{"compound": "BaTiO3", "space_group": "Amm2", "system": "+2.4% biaxial strain in the (100) plane, other dimensions held", "method": "PBE", "energy relative to the unstrained cell [meV/atom]": 7.162, "mean in-plane stress, positive in tension [GPa]": 3.421}
{"compound": "trigonal SnSi5C6", "space_group": "P31m, #157", "method": "PET-OMat-S (machine-learned potential)", "remark": "without LO-TO splitting", "highest zone-center phonon [cm⁻¹]": 847}
{"compound": "rhombohedral ZnMn3O7", "space_group": "R-3, #148", "system": "biaxial ε∥ = +2%, (0001) plane", "method": "PBEsol", "largest spin moment on one atom [μB]": 2.453, "energy relative to the unstrained cell [meV/atom]": 8.440, "mean in-plane stress, positive in tension [GPa]": 6.637}
{"compound": "rhombohedral Zn2SnGeO6", "space_group": "R3, #146", "method": "MACE-MPA-0 (machine-learned potential)", "formation energy [eV per atom]": -1.7}
{"compound": "orthorhombic yttrium orthoniobate (YNbO4)", "space_group": "Cmmm, #65", "experimental value": "YNbO4 (monoclinic fergusonite, C2/c): band gap = 4.55 eV (powder, UV-vis diffuse reflectance)", "method": "r²SCAN", "computed smallest direct gap [eV]": 2.882}
{"compound": "monoclinic titanium orthosilicate (TiSiO4)", "space_group": "C2, #5", "system": "biaxial ε∥ = +1%, (001) plane", "method": "PBEsol", "lattice constant a [Å]": 5.649, "lattice constant b [Å]": 9.783, "lattice constant c [Å]": 8.982, "density [g/cm³]": 1.873, "mean distance to the nearest neighbour [Å]": 1.668, "shortest distance from O to its first shell of neighbours [Å]": 1.613}
{"compound": "beta-InGaO3", "system": "biaxial ε∥ = +1.6%, (001) plane", "experimental value": "unstrained InGaO3 (β-Ga2O3 type, C2/m): band gap = 3.3 eV (approximate)", "method": "PBEsol", "computed band gap [eV]": 1.4}
{"compound": "Cd5Zn3Te8", "space_group": "Cm", "method": "PBE", "formation energy [eV per atom]": -0.5}
{"compound": "monoclinic YScAl2N4", "space_group": "Cm, #8", "method": "r²SCAN", "volume [Å³ per atom]": 11}
{"compound": "ScGa2Y3N6", "space_group": "C2/m", "system": "on the lattice of ScGa2In3N6", "method": "r²SCAN", "computed smallest direct gap [eV]": 1.543}
{"compound": "ferroelectric LN", "experimental value": "volume = 10.62 Å³/atom (diffraction)", "method": "RPBE", "volume [Å³ per atom]": 11}
{"compound": "A15 trivanadium silicide", "system": "biaxial ε∥ = +1.5%, (001) plane", "experimental value": "unstrained V3Si (Pm-3n): volume = 13.30 Å³/atom (diffraction)", "method": "PBEsol", "volume [Å³ per atom]": 13}
{"compound": "4Hc-TaSe2", "space_group": "P63mc", "method": "PBE+D3(BJ)", "energy relative to the R3m structure [meV/atom]": -0.42}
{"compound": "trigonal CSi3", "space_group": "P3m1, #156", "system": "biaxial ε∥ = -1%, (0001) plane", "method": "r²SCAN", "lattice constant a [Å]": 3.381, "lattice constant c [Å]": 11.74, "density [g/cm³]": 2.752, "mean distance to the nearest neighbour [Å]": 2.018, "shortest distance from Si to its first shell of neighbours [Å]": 1.904, "longest distance from Si to its first shell of neighbours [Å]": 2.346}
{"compound": "nickel monoxide (NiO)", "system": "2D sheet", "method": "PBEsol", "density of states within about 0.2 eV of the Fermi level [states/eV per atom]": 0.703, "spin polarisation near the Fermi level [%]": -37.79, "largest spin moment on one atom [μB]": 0.850}
{"compound": "tetragonal lithium ferrophosphate (LiFePO4)", "space_group": "I-4, #82", "system": "spin polarisation off", "experimental value": "LiFePO4 (Pnma): volume = 10.41 Å³/atom (293 K, diffraction)", "method": "PBEsol", "volume [Å³ per atom]": 12}
{"compound": "monoclinic Sc2YGaSiO8", "space_group": "Cm, #8", "method": "MACE-MPA-0 (machine-learned potential)", "formation energy [eV per atom]": -3.0}
{"compound": "Sr2HfTiO6", "space_group": "P4/mmm", "system": "+3% biaxial strain in the (001) plane, other dimensions held", "method": "MACE-MPA-0 (machine-learned potential)", "energy relative to the unstrained cell [meV/atom]": 27.73, "mean in-plane stress, positive in tension [GPa]": 10.37}
{"compound": "tetragonal MnFeSe2", "space_group": "P-4m2, #115", "method": "rev-vdW-DF2", "volume [Å³ per atom]": 18}
{"compound": "monoclinic VSnSSe3", "space_group": "Pm, #6", "system": "same cell size and shape as VPtSSe3", "method": "PBE", "magnetic moment [μB per atom]": 0.2}
{"compound": "tetragonal BaSrHfTiO6", "space_group": "P4/nmm, #129", "method": "SevenNet-0 (machine-learned potential)", "formation energy [eV per atom]": -3.3}
{"compound": "delafossite copper tantalum nitride", "space_group": "R-3m, #166", "method": "PBE", "formation energy [eV per atom]": -0.5}
{"compound": "hexagonal WSSe", "space_group": "P-6m2, #187", "experimental value": "WSSe (P3m1): highest zone-centre phonon = 422 cm⁻¹ (film, 1 layer, 10 K, Raman)", "method": "PBE+D3(BJ)", "remark": "without LO-TO splitting", "highest zone-center phonon [cm⁻¹]": 427}
{"compound": "HfC2", "space_group": "P6/mmm", "system": "on the lattice of HfB2", "method": "PBE", "resistivity times mean free path, ρλ (in the basal plane) [10⁻¹⁶ Ω m²]": 6.370, "resistivity times mean free path, ρλ (along c) [10⁻¹⁶ Ω m²]": 8.825}